DFT results

compound, space group, system, theory, calculated min. direct gap [eV], measured
Sn2F3I, Cmcm, "(110) surface, 12.2 Å film", PBE, 2.705, -
SiGe, Pmma, "(100) surface, 5.9 Å film, hydrogen-capped", vdW-DF-cx, 1.654, -
orthorhombic magnesium silicon nitride(010), "Pna21, orthorhombic", film thickness 12.9 Å, PBE0@PBE, 5.280, "MgSiN2 (Pna21): smallest direct gap = 6.35 eV (film, optical transmittance)"
AgAlSSe(010), "Cc, monoclinic", film thickness 12.5 Å, PBE, 1.804, -